{"formula": "LaScO3", "sg": "P3m1, no. 156", "xc": "LDA", "theoretical direct gap E_g,dir [eV]": 3.717, "experiment": "LaScO3 (Pnma): band gap = 6.0 eV (onset of optical conductivity)"}
{"formula": "ordered Sn1.5Ge1.5N4", "sg": "Pm, no. 6", "case": "-2.25% biaxial strain in the (001) plane", "xc": "HSE06@PBE", "theoretical direct gap E_g,dir [eV]": 1.911}
{"formula": "KLaTi2O6", "sg": "Amm2, no. 38", "case": "at 8 GPa", "xc": "HSEsol", "theoretical direct gap E_g,dir [eV]": 3.523}
{"formula": "ordered Hf0.75Zr0.25O2", "sg": "C2/m, no. 12", "case": "-3% biaxial strain in the (001) plane, other dimensions held", "xc": "r²SCANh", "theoretical direct gap E_g,dir [eV]": 5.645}